Calculations on hafnium(IV) oxide [No. 137] ((001) in-plane biaxial strain of +4.5%) with DFT-PBEsol (remark: doubtful) yield a hole effective mass mh* harmonically averaged over directions of 1.253 m_0 and a strain energy per atom of 76.29 meV atom⁻¹.

Calculations on TaVO4 [Cmmm] (spins alternating (010) planes) with DFT-PBE yield an atomic volume of 11.3 Å3/atom.

Calculations on Sr2BiTaO6 [Amm2] (+2% biaxial strain in the (010) plane, other dimensions held) with DFT-PBEsol yield a theoretical minimum direct band gap of 1.573 eV.

With DFT (LDA), we obtain for α-quartz germanium(IV) oxide an atomic volume of 12.9 Å3/atom. Measurements on it find a volume of 13.53 Å³/atom (diffraction).

Calculations on ordered SnTe1.5S0.5 [No. 8] ((010) in-plane biaxial strain of +1.5%) with rev-vdW-DF2 yield a theoretical energy band gap of 0.00 eV.

Calculations on CdMnO2 [No. 12] with DFT-PBE yield a formation energy from the elements of -1.15 eV atom⁻¹.

Calculations on Sn3Pb3Si2 [No. 25] (at p = 2 GPa) with DFT-PBEsol yield an atomic volume of 31.4 Å3/atom.

With DFT-PBEsol, we obtain for FeNi3 [No. 47] an atomic volume of 10.6 Å3/atom. Experimentally, FeNi3 (Pm-3m) has a volume of 11.14 Å³/atom (diffraction).